First-principles data

Task: estimate the DFT (PBE) result for a freestanding sheet of HfO3S2SeZr.
Answer: average distance from each atom to its closest neighbor 2.022 Å, thickness between the outermost atoms 6.222 Å, lattice parameter a 3.432 Å, lattice constant b 5.061 Å, mean shortest distance from S to any other atom 2.167 Å and mean shortest distance from O to any other atom 1.902 Å

Task: estimate the DFT (PBE) result for LiAgPdH2 (space group Cmcm) (remark: doubtful: it relaxed to a cell whose proportions differ from the given one's by over 8%).
Answer: calculated electronic band gap 0.0 eV

Q: What does DFT (PBE) give for a (010)-oriented surface of GeSi3W2 (space group No. 38) (4.6-Å-thick slab)?
A: The specific surface energy is 2.0 J m-2.

Q: What does DFT (PBEsol) give for RuPd2NiGe2 (space group P-4m2)?
A: The ΔEf is -0.3 eV/atom.

Task: estimate the DFT (PBE) result for a (010)-oriented surface of titanium monosilicide (space group No. 65) (12.4-Å-thick slab) (remark: doubtful: it includes the strain energy of another functional's geometry).
Answer: specific surface energy 1.2 J m-2

Task: estimate the DFT (r2SCAN) result for a (110)-oriented surface of B3 zinc oxide (11.3-Å-thick slab).
Answer: specific surface energy 1.2 J m-2

Task: estimate the optB88-vdW result for a freestanding sheet of Cl2HfN2Zr (space group No. 160) (3L) (remark: doubtful).
Answer: ionization energy 6.8 eV

Task: estimate the DFT (PBEsol) result for Ge2STe (space group Cm).
Answer: V/N 23 Å3/atom

Q: What does DFT (PBE) give for germanium disulfide (space group No. 43)?
A: The D_calc is 2.576 g/cc, the average distance from each atom to its closest neighbor is 2.247 Å, the lattice parameter a is 11.12 Å, the lattice constant b is 22.98 Å, the lattice constant c is 8.281 Å and the average distance from S to its 2 nearest neighbors is 2.250 Å.
As measured, it has a density of 2.942 g/cm³ (orthorhombic, 287 K) and a = 11.66, b = 22.34, c = 6.86 Å (diffraction, on the paper's own axes).

Task: estimate the DFT (PBE) result for a (110)-oriented surface of NbSi4Ti (space group No. 22) (6.2-Å-thick slab).
Answer: electronic density of states near the Fermi level (within about 0.2 eV) 0.649 states/eV per atom

Q: What does DFT (PBE) give for the (010) surface of FeCo2Pt3 (space group C2/m) (5.7 Å film)?
A: The average distance from each atom to its closest neighbor is 2.628 Å, the film thickness measured between the outermost atomic centers is 3.785 Å and the shortest interatomic distance is 2.620 Å.

Q: What does hybrid DFT (HSE06) give for a substitutional antimony impurity at the selenium site (Sb(Se)) in a sheet of In2SSe (sublattice concentration 1/8) (remark: doubtful)?
A: The EA is 5.4 eV.